Relaxed structures from a DFT study of interstitial Ni in GaP (F-43m)

They can include metastable forms and reference structures, such as a clean host or a free molecule. Learned potentials proposed many of the starting structures, and made any amorphous part.

A periodic cell (Ga27NiP27), relaxed in r2SCAN:
55
Lattice="-8.178 0 8.178 0 8.178 8.178 -8.178 8.178 0" pbc="T T T"
Ga -0.04 0.05 0.035
Ga -5.484 5.467 0.03
Ga -2.719 0.05 2.714
Ga -5.468 2.73 2.744
Ga -0.015 2.749 2.737
Ga -8.192 5.457 2.739
Ga -2.739 5.46 2.744
Ga -5.465 8.178 2.739
P -4.099 4.09 4.104
P -6.827 6.814 4.103
P -9.541 9.557 4.11
Ga -10.902 5.466 5.447
Ga -5.462 0.016 5.469
Ga -8.186 2.731 5.462
Ga -5.463 5.454 5.467
Ga -8.191 8.178 5.466
Ga -2.736 8.176 5.466
Ga -10.917 10.908 5.471
Ga -5.467 10.875 5.462
Ga -8.199 13.639 5.485
P -6.826 4.09 6.832
P -9.554 6.817 6.831
P -4.098 6.815 6.831
P -12.274 9.538 6.834
P -6.832 9.534 6.836
P -9.55 12.262 6.838
Ga -10.928 2.757 8.181
Ga -8.187 5.461 8.191
Ga -10.914 8.179 8.193
Ga -5.464 8.176 8.194
Ga -13.637 10.907 8.191
Ga -8.191 10.9 8.196
Ga -10.912 13.633 8.194
P -4.11 9.561 9.54
P -9.556 4.103 9.551
P -12.276 6.817 9.555
P -6.824 6.816 9.56
P -9.55 9.535 9.558
P -14.999 9.557 9.567
P -12.269 12.261 9.556
P -6.833 12.262 9.558
P -9.553 14.998 9.557
Ga -5.444 5.46 10.906
Ga -8.187 8.178 10.92
Ga -10.911 10.9 10.916
P -9.546 6.815 12.284
P -12.271 9.534 12.275
P -6.827 9.537 12.281
P -14.988 12.28 12.295
P -9.551 12.262 12.276
P -12.247 15.025 12.252
Ni -13.674 13.806 13.617
P -9.569 9.562 14.999
P -12.309 12.296 14.979
P -15.035 15.027 15.042

A periodic cell (Ga27NiP27, charge +1, atomic moments summing to 0.8 μB), relaxed in r2SCAN with forces of up to 0.17 eV/Å left:
55
Lattice="-8.178 0 8.178 0 8.178 8.178 -8.178 8.178 0" pbc="T T T"
Ga -0.047 0.086 0.046
Ga -5.482 5.469 0.055
Ga -2.707 0.086 2.705
Ga -5.464 2.736 2.747
Ga -8.188 5.46 2.744
Ga -2.74 5.454 2.745
Ga -5.464 8.171 2.744
P -4.101 4.089 4.106
P -6.825 6.811 4.106
P -9.532 9.56 4.12
Ga -10.878 5.468 5.45
Ga -5.465 0.045 5.465
Ga -8.183 2.736 5.466
Ga -2.743 2.735 5.467
Ga -5.464 5.454 5.467
Ga -0.049 5.471 5.486
Ga -8.187 8.172 5.466
Ga -2.739 8.171 5.467
Ga -5.464 10.842 5.466
P -6.824 4.089 6.829
P -9.549 6.816 6.837
P -4.1 6.81 6.829
P -12.272 9.532 6.836
P -6.837 9.524 6.842
P -9.556 12.254 6.839
Ga -5.463 2.735 8.186
Ga -10.928 2.764 8.181
Ga -8.186 5.455 8.189
Ga -2.739 5.46 8.191
Ga -10.911 8.177 8.197
Ga -5.463 8.171 8.19
Ga -8.191 10.9 8.196
P -4.117 9.562 9.534
P -9.556 4.1 9.552
P -12.271 6.816 9.56
P -6.832 6.816 9.554
P -9.552 9.538 9.556
P -14.988 9.559 9.576
P -12.269 12.254 9.552
P -6.835 12.256 9.563
P -9.552 14.993 9.556
Ga -8.189 2.76 10.917
Ga -5.442 5.473 10.879
Ga -8.193 8.178 10.914
Ga -10.912 10.9 10.918
P -12.239 15.003 12.249
P -9.553 6.816 12.276
P -12.265 9.524 12.271
P -6.833 9.535 12.275
P -14.969 12.277 12.315
P -9.546 12.256 12.274
Ni -13.682 13.818 13.605
P -9.574 9.562 14.991
P -12.322 12.293 14.965
P -15.038 15.003 15.048

A periodic cell (Ga64NiP64, charge +1, atomic moments summing to 0.8 μB), relaxed in r2SCAN:
129
Lattice="-10.904 0 10.904 0 10.904 10.904 -10.904 10.904 0" pbc="T T T"
Ga -2.727 2.723 0.004
Ga -10.905 10.902 0.004
Ga -5.449 2.726 2.721
Ga -2.737 5.429 2.727
Ga -8.174 5.457 2.72
Ga -10.905 8.18 2.727
Ga -5.472 8.168 2.723
Ga -13.63 10.902 2.727
Ga -8.182 10.903 2.727
Ga -10.906 13.626 2.728
P -4.095 4.079 4.093
P -6.819 6.811 4.092
P -9.542 9.54 4.089
P -12.269 12.264 4.09
Ga -5.449 -0.001 5.449
Ga -8.169 2.733 5.444
Ga -13.627 8.181 5.449
Ga -5.453 5.451 5.45
Ga -8.185 8.175 5.45
Ga -2.727 8.171 5.454
Ga -10.906 10.903 5.451
Ga -5.475 10.898 5.46
Ga -13.632 13.623 5.453
Ga -8.184 13.628 5.452
Ga -10.907 16.335 5.461
P -6.815 4.09 6.819
P -9.547 6.808 6.815
P -4.093 6.812 6.817
P -12.267 9.539 6.817
P -6.824 9.533 6.817
P -14.998 12.264 6.819
P -9.541 12.262 6.814
P -12.272 14.984 6.819
Ga -5.455 2.724 8.18
Ga -8.184 5.449 8.178
Ga -13.636 5.457 8.181
Ga -2.725 5.452 8.178
Ga -10.905 8.178 8.174
Ga -5.454 8.18 8.179
Ga -19.08 10.892 8.19
Ga -13.628 10.904 8.173
Ga -8.174 10.907 8.173
Ga -2.735 10.898 8.2
Ga -10.9 13.631 8.173
Ga -5.46 13.637 8.185
Ga -8.173 16.351 8.179
Ga -10.902 19.072 8.195
P -9.543 4.081 9.542
P -6.813 6.807 9.537
P -14.999 9.544 9.536
P -9.53 9.534 9.527
P -4.092 9.533 9.549
P -17.721 12.262 9.542
P -12.269 12.272 9.532
P -6.815 12.266 9.541
P -14.997 14.995 9.539
P -9.541 14.994 9.537
P -12.27 17.716 9.545
P -12.267 6.823 9.551
Ga -10.912 5.442 10.899
Ga -13.682 8.155 10.897
Ga -8.167 8.184 10.892
Ga -16.368 10.893 10.901
Ga -10.88 10.918 10.86
Ga -5.448 10.908 10.899
Ga -19.085 13.622 10.905
Ga -13.623 13.638 10.893
Ga -8.172 13.643 10.896
Ga -16.358 16.354 10.908
Ga -10.9 16.361 10.899
Ga -5.456 16.35 10.897
Ga -13.629 19.079 10.91
Ga -8.181 19.077 10.906
P -9.518 6.793 12.245
P -12.232 9.529 12.221
P -14.997 12.272 12.247
P -12.267 4.086 12.267
P -15.004 6.801 12.28
P -17.725 9.538 12.268
P -6.802 9.534 12.255
P -20.448 12.264 12.269
P -9.537 12.273 12.262
P -4.088 12.263 12.267
P -17.721 14.985 12.267
P -12.27 15.002 12.256
P -6.812 14.994 12.266
P -14.993 17.712 12.272
P -9.543 17.718 12.268
P -12.268 20.443 12.268
Ga -10.905 8.057 13.627
Ga -8.136 10.919 13.605
Ga -16.366 13.624 13.633
Ga -10.886 13.677 13.612
Ga -19.076 16.345 13.636
Ga -13.628 16.356 13.632
Ga -16.352 19.082 13.629
Ga -13.729 10.924 13.664
Ni -11.333 10.465 14.044
P -12.284 6.778 15.007
P -15.019 9.522 15.007
P -9.503 9.535 14.957
P -17.723 12.264 14.996
P -12.261 12.324 14.992
P -6.807 12.272 14.994
P -20.446 14.991 14.992
P -15 14.987 14.987
P -9.529 15.003 14.995
P -17.729 17.727 14.991
P -12.268 17.716 14.992
P -14.995 20.442 14.992
Ga -13.693 13.648 16.412
Ga -16.361 16.361 16.361
Ga -10.907 16.356 16.352
Ga -19.078 19.061 16.4
Ga -10.939 10.927 16.454
P -12.281 9.524 17.744
P -15.01 12.243 17.735
P -9.52 12.271 17.724
P -17.719 14.989 17.712
P -12.264 14.985 17.722
P -20.457 17.707 17.726
P -14.989 17.72 17.714
P -17.716 20.446 17.723
Ga -10.909 13.624 19.09
Ga -16.356 19.074 19.081
P -12.27 12.262 20.447
P -14.987 14.99 20.444
P -17.721 17.718 20.444
P -20.447 20.441 20.449

A periodic cell (Ga27NiP27), relaxed in r2SCAN with forces of up to 0.13 eV/Å left:
55
Lattice="-8.178 0 8.178 0 8.178 8.178 -8.178 8.178 0" pbc="T T T"
Ga -5.459 5.461 0.013
Ga -5.456 2.732 2.728
Ga -8.177 5.455 2.726
P -4.087 4.092 4.086
P -6.813 6.818 4.085
P -9.547 9.54 4.083
Ga -5.449 0.065 5.448
Ga -8.175 2.736 5.448
Ga -2.724 2.73 5.449
Ga -10.887 5.46 5.444
Ga -5.451 5.457 5.449
Ga -8.18 8.182 5.446
Ga -2.735 8.18 5.446
Ga -5.46 10.894 5.444
Ga -0.053 5.457 5.456
P -6.811 4.092 6.815
P -9.535 6.818 6.817
P -4.088 6.815 6.816
P -12.258 9.549 6.822
P -6.818 9.539 6.814
P -9.54 12.258 6.824
Ga -5.453 2.728 8.18
Ga -8.177 5.457 8.175
Ga -2.723 5.455 8.177
Ga -10.904 8.177 8.177
Ga -5.456 8.181 8.169
Ga -8.17 10.905 8.181
P -9.546 4.095 9.535
P -12.264 6.817 9.544
P -6.817 6.823 9.527
P -14.999 9.538 9.533
P -9.541 9.542 9.537
P -4.1 9.558 9.523
P -12.255 12.26 9.537
P -6.812 12.266 9.547
P -9.539 14.994 9.54
Ga -5.446 5.457 10.844
Ga -8.195 2.729 10.885
Ga -10.903 5.46 10.904
Ga -13.631 8.184 10.899
Ga -8.176 8.179 10.901
Ga -2.731 8.208 10.87
Ga -10.9 10.904 10.907
P -9.548 6.826 12.264
P -12.266 9.541 12.263
P -6.825 9.552 12.259
P -14.998 12.245 12.259
P -9.536 12.265 12.265
P -12.223 15.004 12.255
Ni -14.019 14.06 13.225
P -9.554 9.554 14.976
P -12.28 12.284 14.977
P -14.998 15.005 15.027
Ga -8.207 8.204 16.347
Ga -10.911 10.921 16.342

A periodic cell (Ga27NiP27, charge +1, net moment 1 μB), relaxed in HSE06 with forces of up to 0.13 eV/Å left:
55
Lattice="-8.178 0 8.178 0 8.178 8.178 -8.178 8.178 0" pbc="T T T"
Ga -0.069 0.092 0.034
Ga -2.748 2.745 0.008
Ga -5.477 5.455 0.052
Ga -2.715 0.093 2.68
Ga -5.478 2.75 2.736
Ga -0.058 2.737 2.691
Ga -8.199 5.471 2.735
Ga -2.762 5.463 2.737
Ga -5.476 8.183 2.74
P -4.116 4.1 4.098
P -6.837 6.824 4.097
P -9.552 9.565 4.11
Ga -5.471 0.095 5.457
Ga -8.198 2.749 5.454
Ga -2.759 2.741 5.452
Ga -10.883 5.456 5.458
Ga -5.476 5.465 5.455
Ga -0.129 5.477 5.496
Ga -8.194 8.185 5.456
Ga -2.762 8.186 5.457
Ga -5.463 10.874 5.473
P -6.836 4.101 6.815
P -9.557 6.831 6.823
P -4.115 6.822 6.818
P -6.843 9.545 6.827
P -12.272 9.553 6.84
P -9.586 12.25 6.846
Ga -5.481 2.743 8.173
Ga -8.197 5.464 8.17
Ga -2.753 5.475 8.182
Ga -10.918 8.18 8.194
Ga -5.475 8.186 8.171
Ga -8.195 10.907 8.192
P -9.574 4.124 9.536
P -6.849 6.837 9.532
P -9.564 9.551 9.547
P -4.136 9.569 9.531
P -12.268 12.251 9.528
P -9.562 15.005 9.544
P -12.287 6.829 9.554
P -14.998 9.563 9.557
P -6.849 12.271 9.559
Ga -5.436 5.485 10.806
Ga -8.206 8.189 10.907
Ga -10.919 10.908 10.916
P -12.228 15.007 12.243
P -9.578 6.834 12.264
P -12.286 9.546 12.269
P -6.85 9.558 12.261
P -15.013 12.248 12.28
P -9.554 12.272 12.263
Ni -13.99 13.98 13.293
P -9.581 9.57 14.975
P -12.297 12.293 14.993
P -15.045 15.003 15.057

A periodic cell (Ga27NiP27), relaxed in HSE06 with forces of up to 0.13 eV/Å left:
55
Lattice="-8.178 0 8.178 0 8.178 8.178 -8.178 8.178 0" pbc="T T T"
Ga -2.705 2.7 0.004
Ga -5.445 5.45 0.016
Ga -8.163 5.444 2.725
Ga -2.721 5.445 2.724
Ga -5.446 8.168 2.727
Ga -8.177 10.878 2.709
P -4.087 4.084 4.088
P -6.812 6.812 4.092
P -9.539 9.527 4.09
Ga -5.447 0.013 5.45
Ga -0.016 5.451 5.45
Ga -2.724 8.166 5.449
Ga -5.446 10.843 5.449
Ga -10.902 10.898 5.446
Ga -8.169 2.724 5.451
Ga -10.842 5.447 5.451
Ga -5.451 5.449 5.452
Ga -8.173 8.177 5.455
P -6.814 4.088 6.818
P -9.535 6.823 6.825
P -4.091 6.812 6.817
P -12.261 9.542 6.816
P -6.82 9.54 6.825
P -9.541 12.257 6.813
Ga -5.449 2.723 8.173
Ga -2.723 5.445 8.166
Ga -8.18 5.451 8.18
Ga -10.906 8.184 8.183
Ga -5.452 8.178 8.179
Ga -8.181 10.909 8.184
P -9.534 4.08 9.542
P -12.258 6.814 9.546
P -6.824 6.822 9.538
P -14.981 9.527 9.536
P -9.547 9.547 9.548
P -4.084 9.527 9.545
P -12.258 12.259 9.523
P -6.808 12.258 9.542
P -9.525 14.97 9.531
Ga -5.452 5.446 10.846
Ga -8.182 8.186 10.905
Ga -10.912 10.912 10.912
Ga -5.447 10.897 10.903
Ga -10.879 16.34 10.883
P -9.541 6.814 12.26
P -12.257 9.518 12.263
P -6.813 9.54 12.265
P -15.026 12.268 12.26
P -9.52 12.257 12.26
P -12.266 15.015 12.265
Ni -13.229 13.201 13.244
P -9.532 9.529 14.983
P -12.253 12.264 15.032
P -14.983 14.984 14.987
Ga -16.347 16.348 16.348

A periodic cell (Ga27NiP27, charge -1, net moment 1 μB), relaxed in HSE06 with forces of up to 0.14 eV/Å left:
55
Lattice="-8.178 0 8.178 0 8.178 8.178 -8.178 8.178 0" pbc="T T T"
Ga -5.445 5.433 0.018
P -4.086 4.085 4.091
P -6.815 6.814 4.088
P -9.539 9.539 4.082
Ga -10.847 5.445 5.447
Ga -0.014 5.437 5.448
Ga -8.18 8.181 5.447
Ga -5.445 10.849 5.449
Ga -10.9 10.892 5.449
Ga -5.449 5.45 5.452
P -6.814 4.084 6.815
P -9.534 6.824 6.82
P -4.083 6.815 6.818
P -12.272 9.534 6.809
P -6.819 9.538 6.823
P -9.549 12.266 6.816
Ga -8.18 5.452 8.182
Ga -10.911 8.18 8.181
Ga -5.444 8.181 8.183
Ga -13.621 10.894 8.175
Ga -8.183 10.913 8.184
Ga -2.705 10.882 8.177
Ga -10.896 13.624 8.18
Ga -8.169 16.328 8.172
P -9.536 4.086 9.541
P -12.268 6.815 9.546
P -6.819 6.826 9.537
P -14.985 9.531 9.529
P -9.539 9.543 9.543
P -4.079 9.538 9.547
P -12.259 12.264 9.528
P -9.527 14.993 9.531
P -6.814 12.263 9.553
Ga -10.899 5.449 10.902
Ga -5.447 5.447 10.852
Ga -13.626 8.174 10.899
Ga -8.182 8.178 10.916
Ga -16.348 10.882 10.886
Ga -10.909 10.909 10.912
Ga -5.446 10.891 10.904
Ga -8.178 13.623 10.897
Ga -10.875 16.333 10.881
P -9.545 6.816 12.274
P -12.266 9.524 12.268
P -6.808 9.536 12.274
P -15.027 12.271 12.264
P -9.522 12.265 12.259
P -12.264 15.028 12.262
Ni -13.211 13.205 13.224
Ga -10.897 8.177 13.63
Ga -8.176 10.892 13.623
Ga -13.626 16.33 13.624
P -9.525 9.532 14.99
P -12.259 12.267 15.034
P -14.979 14.969 14.984

A periodic cell (Ga27NiP27, charge +4), relaxed in HSE06 with forces of up to 0.10 eV/Å left:
55
Lattice="-8.178 0 8.178 0 8.178 8.178 -8.178 8.178 0" pbc="T T T"
Ga -2.709 2.73 0.029
Ga -0.083 0.093 0.065
Ga -5.448 5.456 0.116
Ga -2.664 0.093 2.648
Ga -0.053 2.71 2.67
Ga -2.744 5.45 2.749
Ga -8.162 5.463 2.745
Ga -5.453 8.163 2.749
Ga -5.453 2.742 2.751
P -4.093 4.075 4.102
P -6.809 6.795 4.099
P -9.531 9.534 4.132
Ga -0.118 5.446 5.446
Ga -5.451 0.093 5.453
Ga -8.163 2.743 5.458
Ga -2.743 2.741 5.455
Ga -10.793 5.454 5.46
Ga -5.451 5.452 5.457
Ga -8.158 8.163 5.456
Ga -2.744 8.164 5.459
Ga -5.448 10.794 5.46
P -6.808 4.076 6.813
P -9.525 6.815 6.836
P -4.093 6.795 6.814
P -12.249 9.526 6.838
P -6.829 9.51 6.838
P -9.553 12.234 6.845
Ga -5.454 2.741 8.163
Ga -8.161 5.449 8.165
Ga -2.741 5.465 8.167
Ga -10.892 8.181 8.193
Ga -5.449 8.163 8.166
Ga -8.178 10.898 8.19
P -9.549 4.114 9.539
P -6.834 6.817 9.533
P -9.54 9.528 9.545
P -4.127 9.543 9.532
P -12.243 12.232 9.532
P -9.54 14.954 9.546
P -12.248 6.816 9.559
P -14.955 9.532 9.552
P -6.831 12.236 9.56
Ga -5.458 5.449 10.786
Ga -8.188 8.185 10.9
Ga -10.896 10.899 10.907
P -9.552 6.817 12.254
P -12.248 9.51 12.254
P -6.831 9.527 12.258
P -9.524 12.238 12.251
P -14.936 12.264 12.331
P -12.242 14.945 12.264
Ni -13.679 13.805 13.597
P -12.324 12.287 14.934
P -9.559 9.545 14.96
P -15.004 14.949 15.026

A periodic cell (Ga27NiP27, charge +4, net moment 2 μB), relaxed in HSE06 with forces of up to 0.11 eV/Å left:
55
Lattice="-8.178 0 8.178 0 8.178 8.178 -8.178 8.178 0" pbc="T T T"
Ga -0.046 0.067 0.039
Ga -2.689 2.719 0.046
Ga -5.462 5.46 0.117
Ga -2.664 0.048 2.655
Ga -0.061 2.704 2.675
Ga -8.161 5.463 2.742
Ga -5.457 8.189 2.741
Ga -5.454 2.729 2.753
Ga -2.75 5.46 2.751
P -4.098 4.071 4.101
P -6.811 6.804 4.097
P -9.545 9.526 4.112
Ga -5.418 0.071 5.424
Ga -5.446 10.852 5.446
Ga -8.165 2.737 5.463
Ga -2.753 2.728 5.456
Ga -10.782 5.467 5.454
Ga -5.455 5.466 5.455
Ga -0.126 5.457 5.468
Ga -8.16 8.195 5.451
Ga -2.744 8.188 5.461
P -6.81 4.076 6.812
P -9.516 6.826 6.837
P -4.091 6.796 6.815
P -12.264 9.524 6.84
P -6.822 9.536 6.826
P -9.564 12.223 6.832
Ga -5.466 2.739 8.173
Ga -8.164 5.459 8.17
Ga -2.738 5.458 8.168
Ga -10.899 8.194 8.193
Ga -5.443 8.193 8.161
Ga -8.181 10.913 8.191
P -9.546 4.116 9.548
P -6.828 6.828 9.52
P -9.537 9.527 9.545
P -4.107 9.534 9.542
P -12.25 12.231 9.525
P -9.528 14.95 9.531
P -12.253 6.818 9.563
P -14.977 9.533 9.55
P -6.825 12.228 9.569
Ga -5.444 5.469 10.783
Ga -8.188 8.189 10.905
Ga -10.895 10.911 10.905
P -9.563 6.82 12.258
P -12.258 9.526 12.259
P -6.83 9.517 12.267
P -9.516 12.233 12.256
P -15.002 12.258 12.255
P -12.245 14.945 12.267
Ni -13.688 13.659 13.629
P -9.553 9.54 14.977
P -12.257 12.272 14.997
P -15.018 14.954 15.028

A periodic cell (Ga27NiP27, charge -2), relaxed in HSE06 with forces of up to 0.11 eV/Å left:
55
Lattice="-8.178 0 8.178 0 8.178 8.178 -8.178 8.178 0" pbc="T T T"
Ga -2.699 0.08 2.691
Ga -5.444 2.745 2.699
Ga -8.101 5.525 2.689
P -4.076 4.119 4.072
P -6.761 6.905 4.075
P -9.505 9.562 4.087
Ga -5.417 0.042 5.416
Ga -2.706 2.748 5.442
Ga -8.152 2.778 5.389
Ga -5.442 5.496 5.439
Ga -8.296 8.054 5.446
Ga -5.704 10.453 5.815
P -9.653 6.644 6.742
P -6.802 4.117 6.799
P -4.081 6.906 6.761
P -12.232 9.545 6.808
P -9.514 12.309 6.789
P -7.085 9.256 7.084
Ga -8.15 0.079 8.149
Ga -5.39 2.779 8.149
Ga -2.698 5.525 8.099
Ga -10.865 8.127 8.124
Ga -13.612 5.5 8.159
Ga -8.182 5.46 8.186
Ga -8.224 10.942 8.217
Ga -5.455 8.042 8.3
P -12.159 12.311 9.443
P -9.536 4.073 9.545
P -12.257 6.861 9.545
P -9.487 9.478 9.491
P -14.951 9.612 9.526
P -4.091 9.562 9.491
P -6.792 12.307 9.511
P -9.508 15.051 9.504
P -6.743 6.633 9.672
Ga -10.814 10.908 10.807
Ga -10.879 5.486 10.884
Ga -8.127 8.121 10.872
Ga -13.536 8.31 10.924
Ga -16.3 10.958 10.939
Ga -13.434 13.457 11.053
P -6.809 9.546 12.232
P -12.229 9.77 12.235
P -9.444 12.308 12.151
P -12.221 15.111 12.221
P -9.539 6.856 12.267
P -14.999 12.195 12.42
Ni -12.817 11.925 12.819
Ga -11.042 13.464 13.427
Ga -10.926 8.303 13.538
Ga -8.151 5.483 13.607
P -9.526 9.61 14.95
P -12.387 12.24 15.012
P -14.977 15.05 14.972
Ga -10.928 10.961 16.303

A periodic cell (Ga27NiP27, charge +3, net moment 3 μB), relaxed in HSE06 with forces of up to 0.18 eV/Å left:
55
Lattice="-8.178 0 8.178 0 8.178 8.178 -8.178 8.178 0" pbc="T T T"
Ga -0.069 0.056 0.069
Ga -2.692 2.716 0.052
Ga -5.478 5.474 0.132
Ga -2.705 0.07 2.694
Ga -0.067 2.709 2.683
Ga -5.457 2.748 2.753
Ga -8.182 5.466 2.752
Ga -2.752 5.471 2.755
Ga -5.471 8.198 2.756
P -4.106 4.096 4.11
P -6.826 6.814 4.104
P -9.551 9.551 4.117
Ga -5.48 0.105 5.483
Ga -8.173 2.748 5.466
Ga -2.752 2.745 5.461
Ga -10.806 5.469 5.452
Ga -5.463 5.479 5.467
Ga -0.132 5.471 5.484
Ga -8.181 8.194 5.461
Ga -2.752 8.196 5.474
Ga -5.474 10.85 5.468
P -6.817 4.091 6.824
P -9.538 6.833 6.842
P -4.1 6.814 6.83
P -12.26 9.546 6.84
P -6.838 9.534 6.84
P -9.572 12.246 6.845
Ga -5.46 2.742 8.174
Ga -8.173 5.47 8.172
Ga -2.748 5.463 8.182
Ga -10.911 8.196 8.2
Ga -5.459 8.193 8.181
Ga -8.192 10.917 8.201
P -6.839 6.83 9.537
P -4.118 9.557 9.546
P -12.261 12.244 9.536
P -9.555 4.128 9.551
P -12.269 6.835 9.578
P -14.987 9.549 9.552
P -9.549 9.536 9.558
P -6.842 12.25 9.579
P -9.563 14.974 9.563
Ga -5.444 5.465 10.797
Ga -8.188 8.195 10.916
Ga -10.908 10.914 10.915
P -9.57 6.835 12.271
P -12.271 9.542 12.276
P -6.838 9.551 12.267
P -9.535 12.249 12.268
P -15.024 12.263 12.264
P -12.26 14.985 12.269
Ni -13.639 13.628 13.609
P -9.55 9.549 14.989
P -12.266 12.271 15.03
P -15.002 14.977 15.012

A periodic cell (Ga27NiP27, charge +2), relaxed in HSE06 with forces of up to 0.16 eV/Å left:
55
Lattice="-8.178 0 8.178 0 8.178 8.178 -8.178 8.178 0" pbc="T T T"
Ga -2.738 2.757 0.018
Ga -0.063 0.124 0.063
Ga -5.483 5.47 0.075
Ga -2.692 0.122 2.695
Ga -5.46 2.746 2.747
Ga -2.744 5.453 2.746
Ga -5.464 8.165 2.749
Ga -8.18 5.463 2.751
P -4.103 4.09 4.106
P -6.821 6.807 4.108
P -9.527 9.559 4.133
Ga -10.854 5.465 5.449
Ga -5.468 0.103 5.466
Ga -8.184 2.746 5.471
Ga -2.745 2.747 5.461
Ga -5.464 5.452 5.465
Ga -0.075 5.474 5.488
Ga -8.181 8.164 5.466
Ga -2.746 8.164 5.467
Ga -5.462 10.817 5.468
P -6.823 4.09 6.825
P -9.547 6.815 6.839
P -4.105 6.806 6.824
P -12.263 9.539 6.845
P -6.838 9.515 6.842
P -9.559 12.246 6.846
Ga -5.469 2.746 8.184
Ga -8.184 5.452 8.185
Ga -2.748 5.465 8.182
Ga -10.907 8.175 8.201
Ga -5.463 8.164 8.184
Ga -8.189 10.894 8.194
P -6.837 6.815 9.549
P -4.129 9.557 9.532
P -12.262 12.244 9.549
P -9.555 4.107 9.554
P -12.27 6.816 9.561
P -9.552 9.538 9.554
P -14.977 9.558 9.58
P -6.841 12.249 9.563
P -9.553 14.979 9.557
Ga -8.196 2.759 10.911
Ga -5.44 5.475 10.854
Ga -8.199 8.177 10.908
Ga -10.913 10.892 10.918
P -9.557 6.816 12.271
P -12.266 9.516 12.27
P -6.844 9.542 12.264
P -9.545 12.247 12.265
P -14.964 12.264 12.322
P -12.24 14.985 12.251
Ni -13.665 13.848 13.621
P -9.579 9.559 14.979
P -12.32 12.273 14.965
P -15.038 14.988 15.044

A periodic cell (Ga27NiP27, charge +2, net moment 2 μB), relaxed in HSE06 with forces of up to 0.13 eV/Å left:
55
Lattice="-8.178 0 8.178 0 8.178 8.178 -8.178 8.178 0" pbc="T T T"
Ga -2.706 2.733 0.047
Ga -0.062 0.081 0.061
Ga -5.479 5.466 0.126
Ga -2.695 0.081 2.685
Ga -0.058 2.73 2.695
Ga -5.46 2.738 2.755
Ga -8.173 5.462 2.758
Ga -2.757 5.459 2.758
Ga -5.468 8.181 2.757
P -4.107 4.092 4.112
P -6.822 6.824 4.111
P -9.542 9.553 4.117
Ga -5.463 0.097 5.466
Ga -8.175 2.738 5.471
Ga -2.753 2.733 5.46
Ga -10.808 5.469 5.452
Ga -5.466 5.459 5.465
Ga -0.125 5.469 5.486
Ga -8.175 8.182 5.465
Ga -2.754 8.181 5.471
Ga -5.465 10.851 5.463
P -6.819 4.092 6.824
P -9.537 6.836 6.843
P -4.105 6.818 6.823
P -12.265 9.541 6.844
P -6.83 9.543 6.834
P -9.57 12.243 6.843
Ga -5.469 2.734 8.178
Ga -8.171 5.46 8.174
Ga -2.752 5.459 8.174
Ga -10.907 8.182 8.202
Ga -5.46 8.18 8.174
Ga -8.189 10.898 8.194
P -6.835 6.836 9.539
P -4.119 9.559 9.54
P -12.261 12.244 9.536
P -9.556 4.133 9.552
P -12.266 6.837 9.573
P -9.55 9.546 9.56
P -14.991 9.556 9.569
P -6.842 12.248 9.575
P -9.552 14.971 9.555
Ga -5.444 5.463 10.803
Ga -8.194 8.179 10.912
Ga -10.913 10.9 10.921
P -9.569 6.836 12.27
P -12.273 9.541 12.277
P -6.839 9.542 12.269
P -9.534 12.25 12.269
P -15.008 12.275 12.276
P -12.249 14.985 12.26
Ni -13.663 13.702 13.621
P -9.565 9.558 14.991
P -12.279 12.284 15.011
P -15.026 14.983 15.037

A periodic cell (Ga27NiP27), relaxed in DD-RSH-CAM with forces of up to 0.11 eV/Å left:
55
Lattice="-8.178 0 8.178 0 8.178 8.178 -8.178 8.178 0" pbc="T T T"
Ga -2.706 2.703 0.002
Ga -5.443 5.443 0.012
Ga -5.443 2.719 2.725
Ga -8.169 5.445 2.726
Ga -2.721 5.444 2.724
Ga -5.446 8.168 2.727
Ga -8.176 10.881 2.708
P -4.084 4.084 4.089
P -6.811 6.809 4.091
P -9.537 9.532 4.087
Ga -5.444 0.008 5.444
Ga -0.008 5.445 5.445
Ga -2.725 8.171 5.449
Ga -10.9 10.897 5.448
Ga -8.172 2.722 5.451
Ga -5.448 5.447 5.452
Ga -10.844 5.455 5.46
Ga -8.176 8.175 5.451
Ga -5.454 10.842 5.458
P -6.815 4.087 6.815
P -9.53 6.826 6.83
P -4.085 6.81 6.814
P -12.265 9.54 6.815
P -6.825 9.531 6.829
P -9.543 12.264 6.811
Ga -5.448 2.724 8.172
Ga -8.179 5.447 8.182
Ga -10.908 8.182 8.184
Ga -5.447 8.176 8.178
Ga -8.181 10.912 8.181
Ga -10.904 13.622 8.173
P -9.536 4.078 9.541
P -12.262 6.811 9.545
P -6.827 6.828 9.534
P -14.98 9.53 9.536
P -9.541 9.545 9.545
P -4.081 9.53 9.541
P -12.265 12.261 9.534
P -6.809 12.261 9.546
P -9.53 14.977 9.532
Ga -5.459 5.456 10.849
Ga -8.183 8.181 10.912
Ga -10.908 10.909 10.911
Ga -10.881 16.347 10.885
P -9.545 6.811 12.268
P -12.263 9.526 12.264
P -6.813 9.542 12.266
P -15.022 12.256 12.254
P -9.527 12.262 12.265
P -12.256 15.018 12.256
Ni -13.217 13.192 13.231
P -9.532 9.529 14.987
P -12.249 12.256 15.029
P -14.983 14.985 14.987
Ga -16.345 16.347 16.35
